According to DFT-r2SCAN, LiGaSSe (space group I2$_{1}$2$_{1}$2$_{1}$, orthorhombic) has a hole mass (harmonic mean over directions) of 0.576 m_e and a highest zone-centre vibration of the computed cell of 361.0 cm⁻¹.
At the DFT (LDA) level, PdAl$_{4}$Si (palladium aluminum silicide) (space group R$\bar{3}$m, rhombohedral) (remark: doubtful: it includes the strain energy of another functional's geometry) shows an energy of formation of -0.33 eV per atom.
According to PET-OMat-S (machine-learned potential), Pb$_{3}$ZnS$_{2}$Se$_{2}$ (space group R3m, rhombohedral) has a volume of 26.4 Å³ per atom.
At the DFT-HSE06 level, CsCl-type potassium hydride shows a calculated band gap of 3.16 eV.
According to MS-B86bl, YTiHfIr2 (space group I-4m2) has a density of states within about 0.2 eV of the Fermi level of 0.893 states/eV per atom.
According to MS1, CSi$_{9}$ (space group I$\bar{4}$, tetragonal) has a hole mass (harmonic mean over directions) of 0.388 m_e.
According to PET-MAD-S 1.6 (machine-learned potential), NaRa$_{2}$O$_{6}$Cl (space group Fm$\bar{3}$m, cubic) has a shear modulus (Hill average) of 54.42 GPa, a Young's modulus (Hill average) of 134.5 GPa, an elastic constant C11 of 144.9 GPa, an elastic constant C12 of 54.88 GPa, an elastic constant C44 of 61.76 GPa and a Poisson's ratio (Hill average) of 0.236.
According to DFT-r2SCAN, CaIn$_{2}$O$_{4}$ (calcium indium oxide) (space group Fd$\bar{3}$m, cubic) has a volume of 14.3 Å³ per atom.
At the HSE12 level, Li$_{4}$CaSb$_{2}$ (lithium calcium antimonide) (space group R$\bar{3}$m, rhombohedral) shows a calculated smallest direct gap of 2.399 eV.
According to DFT-r2SCAN, CaBe$_{2}$P$_{2}$ (calcium beryllium phosphide) (space group P$\bar{3}$m1, trigonal) (remark: without LO-TO splitting) has a top optical phonon of 528 cm⁻¹.
At the DFT (LDA) level, YInN$_{2}$ (yttrium indium nitride) (space group Pmn2$_{1}$, orthorhombic) shows a calculated smallest direct gap of 1.126 eV.
According to DFT-PBEsol, ordered Ba$_{0.5}$Sr$_{0.5}$SeO$_{3}$ (space group R$\bar{3}$, rhombohedral) (uniaxial strain ∥ [1$\bar{1}$00]: +1.5%, transverse dimensions constant) has a static permittivity of 11.6.
According to DFT-HSE06, Sr3PbO4 (space group I4mm) has a hole mass (harmonic mean over directions) of 0.395 m_e.
According to DFT-PBEsol, B$_{5}$N$_{4}$P (space group I$\bar{4}$m2, tetragonal) has a volume of 6.9 Å³ per atom.
At the DFT-PBEsol level, BaPt$_{2}$Zn$_{2}$ intermetallic (space group I4/mmm, tetragonal) (remark: without LO-TO splitting) shows a top optical phonon of 173 cm⁻¹.
According to DFT (LDA), Sn$_{3}$S$_{3}$Se$_{2}$Te (space group R3, rhombohedral) has a calculated band gap of 0.23 eV.
At the MACE-MPA-0 (machine-learned potential) level, Au$_{3}$Zn intermetallic (space group P6$_{3}$/mmc, hexagonal) (remark: without LO-TO splitting) shows a top optical phonon of 142 cm⁻¹.
According to SevenNet-l3i5 (machine-learned potential), MoCu2Al (space group P4/mmm) has an energy of formation of 0.06 eV per atom.
At the DFT-HSE06 level, Li$_{2}$Ga intermetallic (space group Cmcm, orthorhombic) shows an energy of formation of -0.32 eV per atom. In the lab, Li2Ga (Cmcm) shows a formation enthalpy of -73.8 kJ/mol (by direct reaction calorimetry).
According to DFT (LDA), CdI2-type VI2 (space group P-3m1) has a largest spin moment on one atom of 2.483 μB.
At the DFT-HSE06 level, Hg$_{2}$PdCu$_{3}$ intermetallic (space group P$\bar{3}$m1, trigonal) shows a calculated band gap of 0.00 eV.
According to evGW0@r2SCAN, BaHN (space group Pnma, orthorhombic) has a calculated smallest direct gap of 2.749 eV.
According to DFT-r2SCAN, Cu$_{5}$Si (pentacopper silicide) (space group R32, rhombohedral) has a resistivity from phonons at 300 K (in the basal plane) of 8.006 μΩ cm, a resistivity from phonons at 300 K (along c) of 7.364 μΩ cm, an electron-phonon coupling constant λ of 0.313 and an electrons' mean free path at 300 K of 14.22 nm.
According to DFT-r2SCAN, Ba$_{2}$TaSnO$_{6}$ (barium tantalum tin oxide) (space group P4/mmm, tetragonal) (uniaxial strain ∥ [110]: +1.5%, transverse dimensions constant) (remark: without LO-TO splitting) has a top optical phonon of 640 cm⁻¹.